First-principles data

According to SevenNet-l3i5 (machine-learned potential), SnGeSi<sub>2</sub>O<sub>8</sub> (space group Pm) has a formation energy per atom of -2.02 eV per atom.

At the WC level, CoPtNi<sub>2</sub> (space group Pmmm) (remark: doubtful: it includes the strain energy of another functional's geometry) shows a formation energy per atom of -0.01 eV per atom.

At the PBE level, Pb<sub>3</sub>Nb<sub>2</sub>SnO<sub>9</sub> (space group P4mm) (remark: doubtful: it includes the strain energy of another functional's geometry) shows a formation energy per atom of -1.71 eV per atom.

According to PBEsol, Mg<sub>3</sub>SeTe<sub>2</sub> (space group P3m1) has a formation energy per atom of -0.94 eV per atom.

At the PET-OMAD-S (machine-learned potential) level, a two-dimensional crystal of Ge<sub>2</sub>SSe<sub>3</sub> shows a formation energy per atom of -0.18 eV per atom.

Experiment gives KCdCl3 (Pnma) a formation enthalpy of -844.7 kJ/mol (298 K, quoted from Glushko's handbook). At the optB88-vdW level, KCdCl<sub>3</sub> (space group Pm-3m) shows a formation energy per atom of -1.70 eV per atom.

At the PBE+U level, BaVN2O8 (space group C2/m) shows a formation energy per atom of -1.40 eV per atom.

At the PBE+D3(BJ) level, Mg<sub>2</sub>GaAl<sub>3</sub>O<sub>8</sub> (space group Cm) (remark: doubtful: it includes the strain energy of another functional's geometry) shows a formation energy per atom of -2.59 eV per atom.